PBE run on NbCo2Al [P4/mmm] finished: energy of formation = -0.33 eV/atom
rev-vdW-DF2 run on Al finished: bulk modulus = 73 GPa; vs measured: bulk modulus 70 GPa
PET-MAD-S 1.6 (machine-learned potential) run on SiGe [R-3m], -0.5% biaxial strain in the (0001) plane finished: volume = 21.2 Å³/atom
MACE-MPA-0 (machine-learned potential) run on SnGe6Si3 [Cm] finished: energy of formation = 0.03 eV/atom
LDA run on cubic TiSrO3 [Pm-3m, no. 221] (remark: doubtful) finished: hole mass (harmonic mean over directions) = 1.154 m_e
PBE run on ordered CdS0.5Se0.5 [R3m, no. 160], +1% isotropic strain within the (0001) plane finished: calculated smallest direct gap = 0.571 eV
PBEsol run on ordered GaP0.4As0.6 [Cm, no. 8], +4.5% uniaxial deformation along [100] finished: volume = 22.2 Å³/atom
PBEsol run on Sb2B3N5 [R3m, no. 160] finished: density of states within about 0.2 eV of the Fermi level = 0.275 states/eV per atom
PET-OMat-S (machine-learned potential) run on NiFeB2 [Amm2, no. 38], +1.5% uniaxial deformation along [100] finished: energy relative to the unstrained cell = 1.517 meV/atom, uniaxial stress, positive in tension = 4.098 GPa
SCAN run on ordered Sn0.25Si0.25Ge0.5 [I-42d, no. 122] finished: volume = 24.6 Å³/atom
PBE run on GaSbSe3, 2D form, strained +2% along both in-plane axes finished: work function = 4.22 eV
MS2 run on Hf7Sr [Pmm2, no. 25] finished: density of states within about 0.2 eV of the Fermi level = 0.829 states/eV per atom
PBEsol run on cubic BaTiO3 [Pm-3m], +1% uniaxial strain along [110], other dimensions held finished: mean electron mass = 0.57 m_e; vs measured: BaTiO3 (P4mm): electron mass 6.5 m_e (n-type)
PBEsol run on SnO, 2D form finished: ionization energy = 5.43 eV
PBEsol run on NiFe [R-3m], +1.5% biaxial strain in the (0001) plane finished: net moment = 1.58 μB/atom; vs measured: unstrained NiFe (alloy, Fm-3m): saturation moment per atom 1.64 μB (magnetic induction)
r2SCAN run on Na4NCl [P-6m2, no. 187] (remark: doubtful: it includes the strain energy of another functional's geometry) finished: energy of formation = -0.37 eV/atom